{"formula": "yttrium tritelluride (YTe3)", "sg": "Cmcm, No. 63", "xc": "r2SCAN+rVV10", "volume per atom [Å^3/atom]": 30.0}
{"formula": "monoclinic gallium monotelluride", "measured": "volume = 29.94 Å³/atom (diffraction)", "xc": "vdW-DF-cx", "volume per atom [Å^3/atom]": 29.8}
{"formula": "aluminium bromide (AlBr3)", "sg": "P21/c, No. 14", "measured": "volume = 34.16 Å³/atom (293 K, diffraction)", "xc": "LAK", "volume per atom [Å^3/atom]": 32.9}
{"formula": "cubic Laves phase GdPt2", "measured": "volume = 18.54 Å³/atom (diffraction)", "xc": "r2SCANh", "volume per atom [Å^3/atom]": 18.8}
{"formula": "AuEuSb", "sg": "P63/mmc, No. 194", "measured": "volume = 26.70 Å³/atom (diffraction)", "xc": "r2SCAN+rVV10", "volume per atom [Å^3/atom]": 26.2}
{"formula": "platinum(IV) selenide (PtSe2)", "sg": "P-3m1, No. 164", "measured": "volume = 20.18 Å³/atom (diffraction)", "xc": "BLYP", "remark": "it relaxed far from the starting structure", "volume per atom [Å^3/atom]": 46.0}
{"formula": "spinel zinc chromite", "measured": "volume = 10.32 Å³/atom (298 K, diffraction)", "xc": "PET-OMATPES (a learned potential that was trained on r2SCAN), at its own relaxed structure and not DFT's", "volume per atom [Å^3/atom]": 10.4}
{"formula": "Sm2Ti2O5S2", "sg": "I4/mmm", "measured": "volume = 15.22 Å³/atom (diffraction)", "xc": "rev-vdW-DF2", "volume per atom [Å^3/atom]": 15.3}
{"formula": "cubic zirconium oxide", "sg": "Fm-3m, No. 225", "measured": "volume = 10.99 Å³/atom (diffraction)", "xc": "optB88-vdW", "volume per atom [Å^3/atom]": 11.1}
{"formula": "Heusler Ru2TiSn", "sg": "Fm-3m", "xc": "vdW-DF-cx", "volume per atom [Å^3/atom]": 15.1}
{"formula": "orthorhombic lithium tetrahydridoborate", "xc": "r2SCAN0", "volume per atom [Å^3/atom]": 8.5}
{"formula": "rhombohedral elemental antimony", "sg": "R-3m, No. 166", "measured": "volume = 30.14 Å³/atom (diffraction)", "xc": "MS2", "volume per atom [Å^3/atom]": 29.9}